According to PBE0, a Cd-for-Si substitution (Cd_Si) in β-Si3N4 (substituted fraction x = 1/18) has a computed widest gap in the density of states around E_F of 4.136 eV, a computed energy gap between occupied and unoccupied states of 1.383 eV, a total magnetic moment per cell of 2 μ_B and a highest spin magnetic moment among all atomic sites of 0.511 μ_B. Experiment gives undoped Si3N4 (amorphous) a band gap of 5.0 eV (approximate value). According to HSE06, a neutral Sc antisite on the Al site (Sc_Al) (site 2 of 2) in AlInScN3 (No. 156) (36-site supercell) has a computed widest gap in the density of states around E_F of 2.132 eV and a computed energy gap between occupied and unoccupied states of 2.132 eV. According to r2SCAN, ordered Sn0.0625Ge0.125Si0.8125 (No. 8) has a computed widest gap in the density of states around E_F of 0.288 eV and a computed energy gap between occupied and unoccupied states of 0.288 eV. At the SCAN0 level, a neutral S-site vacancy (V_S) (next to 1 Cu, 2 Sc and 1 Sn) in SnCuScS3 (No. 36) (36-site supercell) shows a computed widest gap in the density of states around E_F of 1.858 eV and a computed energy gap between occupied and unoccupied states of 1.858 eV. According to HSE06, Ga2Al3BAs6 (Pm) has a computed widest gap in the density of states around E_F of 1.317 eV and a computed energy gap between occupied and unoccupied states of 1.317 eV. According to EV93, ICl (No. 8) has a computed widest gap in the density of states around E_F of 2.076 eV and a computed energy gap between occupied and unoccupied states of 2.076 eV. According to GW (G0W0 from r2SCAN), a Cd-for-Zn substitution (Cd_Zn) in Ti3Zn2O8 (No. 12) (substituted fraction x = 1/4) has a computed widest gap in the density of states around E_F of 4.303 eV and a computed energy gap between occupied and unoccupied states of 4.303 eV. At the GW (G0W0 from r2SCAN) level, Pb substituting for Ca in CaAl2O4 (P21/m) (1 in 4) shows a computed widest gap in the density of states around E_F of 6.110 eV and a computed energy gap between occupied and unoccupied states of 6.110 eV. At the HSE06+D3(BJ) level, Mo2ZrO8 (No. 164) shows a computed widest gap in the density of states around E_F of 4.613 eV and a computed energy gap between occupied and unoccupied states of 4.613 eV. According to HISS, P substituting for S (site 2 of 2) in Ag2In2S3Te (C2) (1 in 12) has a computed widest gap in the density of states around E_F of 1.156 eV, a computed energy gap between occupied and unoccupied states of 1.156 eV, a total magnetic moment per cell of 1 μ_B and a highest spin magnetic moment among all atomic sites of 0.408 μ_B. According to r2SCAN, a Cd-for-Li substitution (Cd_Li) (site 1 of 2) in SnZnLi2S4 (No. 7) (substituted fraction x = 1/8) has a computed widest gap in the density of states around E_F of 2.315 eV and a computed energy gap between occupied and unoccupied states of 0.000 eV. Measurements on undoped SnZnLi2S4 (Pc) find a band gap of 2.87 eV (powder, diffuse reflectance). At the DD-PBE0 level, AlAgO2 (No. 33) shows a computed widest gap in the density of states around E_F of 3.191 eV and a computed energy gap between occupied and unoccupied states of 3.191 eV. As measured, AlAgO2 (Pna21) has a band gap of 2.95 eV (orthorhombic β).